First-principles data

[HSE06] TiCu2Al3 in Pm, monoclinic: theoretical band gap = 0.00 eV
[PET-OMat-S (machine-learned potential)] Sr3Ag2Cd2P4 in P-3m1, trigonal: incompressibility = 55 GPa
[r2SCAN] VCuAl2 in P4/mmm, tetragonal: electron-phonon resistivity at 300 K = 9.3 uOhm cm
[LDA] PbSi4C in Imm2, orthorhombic, uniaxial [010] strain of -1.2%: theoretical band gap = 0.00 eV
[PBEsol] Ba2N2H in C2/c, monoclinic: volume = 19.8 A^3/atom
[r²SCAN+D3(BJ)] Be2RuH6 in Fm-3m: formation enthalpy = 0.12 eV atom⁻¹
[r²SCAN+SOC] Pd3Hg in I4/mmm, tetragonal, same cell size and shape as Pd3In: theoretical band gap = 0.00 eV
[r2SCAN] Mg2CdZnO4 in P-4m2, tetragonal, under 6 GPa: volume change = -4.208 %
[r2SCAN] Li3PO4 in P-43m: theoretical band gap = 6.00 eV; vs observed: Li3PO4 (Pnma): optical gap = 8.16 eV (single crystal, 293 K, optical absorption edge at K = 100 cm-1)
[PBEsol] MgGeP2 in I-42d, tetragonal, sheared by +2.25% between the [100] and [001] axes (remark: without LO-TO splitting): maximum zone-center phonon frequency (no LO-TO splitting) = 381 cm-1
[r2SCAN] CuAuIn2Te4 in I-4, tetragonal: ρ = 6.534 g cm⁻³, average nearest-neighbor distance = 2.666 Å, unit-cell edge length a = 6.331 Å, c lattice constant = 12.69 Å, average distance from Au to its 4 nearest neighbors = 2.741 Å, average distance from Cu to its 4 nearest neighbors = 2.585 Å
[r2SCAN] Rb2InGaS4 in P2/m, monoclinic: static dielectric constant κ = 17.5
[DD-RSH-CAM] Zn4S2SeTe in I-4, tetragonal: theoretical E_g^dir = 2.999 eV
[HSE06] Co4Si3Ge5 in P-43m, cubic: D(E) averaged from about 0.4 eV below to about 0.4 eV above E_F = 0.289 states/eV per atom
[PET-OMat-S (machine-learned potential)] NbIr4 in I4/m, tetragonal: VRH shear modulus G = 169.5 GPa, E_VRH = 425.7 GPa, C11 = 498.8 GPa, C12 = 165.2 GPa, C13 = 209.1 GPa, C33 = 452.7 GPa
[r2SCAN] BaAu2SiSe4 in I222: average electron effective mass = 0.28 m₀